{"formula": "rhombohedral Cd4 Se4 Sn1 Te1", "sg": "#160", "case": "in the SnGe4Se4Te lattice", "xc": "HSE", "calculated bandgap energy [eV]": 0.00}
{"formula": "tetragonal Ca1 Cl8 Sr1 Zn2", "sg": "#82", "xc": "HSE", "ρ [g/cm^3]": 3.021, "mean distance to the closest neighbouring atom [angstrom]": 2.402, "a-axis length [angstrom]": 6.457, "c lattice constant [angstrom]": 14.30, "mean Sr–neighbor distance (8 nearest neighbors) [angstrom]": 3.018, "mean Ca–neighbor distance (8 nearest neighbors) [angstrom]": 2.937}
{"formula": "ZnAl2O4 spinel", "sg": "#227", "case": "(110) biaxial strain, ε = -2%", "xc": "GGA-PBEsol", "remark": "without LO-TO splitting", "ω_max(Γ) [1/cm]": 777, "experiment": "unstrained ZnAl2O4 (Fd-3m): highest zone-centre phonon 758 cm⁻¹ (single crystal, Raman)"}
{"formula": "Nb3Mo2Co", "sg": "P4/mmm", "xc": "PET-OMat-S (machine-learned potential)", "remark": "without LO-TO splitting", "ω_max(Γ) [1/cm]": 248}
{"formula": "trigonal Au2 Ba1 Mg1 Zn2", "sg": "#164", "xc": "MACE-MPA-0 (machine-learned potential)", "B_0 [GPa]": 49}
{"formula": "rhombohedral Al2 N4 Sc1 Y1", "sg": "#160", "case": "-2.4% equibiaxial strain in (10-10), other strain components zero", "xc": "HSE", "calculated bandgap energy [eV]": 1.12}
{"formula": "pyrite-type GeO2", "xc": "SOGGA", "highest zone-center phonon frequency of the computed cell [1/cm]": 689.8}
{"formula": "rhombohedral Hf1 La2 Mg1 O6", "sg": "#146", "xc": "r²SCAN", "remark": "doubtful", "softest optical mode frequency at q = 0 (negative if unstable) [1/cm]": -41.74, "average high-frequency dielectric constant": 4.388, "zero-frequency electronic refractive index (directional average)": 2.095, "extraordinary minus ordinary refractive index": -0.096}